Calculated properties

When PbMn2S6 (P-31m, no. 162) is calculated with r2SCAN (remark: not the ground state), the magnetic moment is 0.51 Bohr magnetons per atom. We ran HISS on Nb2MnFeIr2Al2 (P-4m2, no. 115) (biaxially strained by +0.75% in the (001) plane) (remark: doubtful: the cells may be in different spin or electronic states, so their differences needn't come from the stated change) and found that its electronic DOS in a window of about ±0.2 eV centered on the Fermi energy is 0.114 states/eV per atom, its spin polarisation near the Fermi level is 97.15 % and its largest local spin magnetic moment μ_spin is 1.876 Bohr magnetons. In experiments on BaZrO3 (Pm-3m), the volume is 14.73 Å³/atom (diffraction). When cubic BaZrO3 (Pm-3m) is calculated with SevenNet-l3i5 (machine-learned potential), the atomic volume is 15.4 Å3/atom. We ran TM on wolframite-type MgWO4 (P2/c) (-0.5% uniaxial strain along [010]) (remark: doubtful) and found that its directionally averaged hole effective mass (harmonic mean) is 3.559 mₑ. When KNa2Au3AsP (Cm) (R3m order) is calculated with GW (G0W0@r²SCAN), the computed bandgap energy is 0.24 eV. When Cu2ScInO4 (R-3m, no. 166) is calculated with PBEsol, the elastic constant C33 is 366.6 GPa, the elastic constant C44 is 18.89 GPa, the isotropic Poisson ratio (VRH) is 0.365, the isotropic aggregate VP is 5.957 km/s, the transverse acoustic velocity vT in polycrystalline form is 2.744 km/s and the Debye temperature (elastic) is 390.7 K. When PtCo3 (Imm2, no. 44) is calculated with HSE06, the electronic DOS in a window of about ±0.2 eV centered on the Fermi energy is 0.358 states/eV per atom, the spin polarisation near the Fermi level is -36.71 % and the largest local spin magnetic moment μ_spin is 2.144 Bohr magnetons. When ordered Sn0.5Ge0.5Se (Pmc2_1, no. 26) is calculated with rMS-RPBEl (remark: doubtful: it includes the strain energy of another functional's geometry), the ΔE relative to the P21/c configuration is 1.730 meV atom⁻¹. We ran PBEsol on In3Al2As2Sb3 (Cm, no. 8) (remark: doubtful: the gap is so narrow that the bands may be crossed or inverted) and found that its computed lowest direct band-gap energy E_dir is 0.077 eV. We ran PET-OMat-S (machine-learned potential) on AgAlSTe (I2_12_12_1, no. 24) (remark: without LO-TO splitting) and found that its highest Γ-point phonon frequency is 394 cm-1. We ran LDA on Mn2NiAl3 (P4/mmm) and found that its magnetic moment is 0.65 Bohr magnetons per atom. We ran PBEsol on La2AgHg (Fm-3m, no. 225) and found that its K0 is 58 GPa.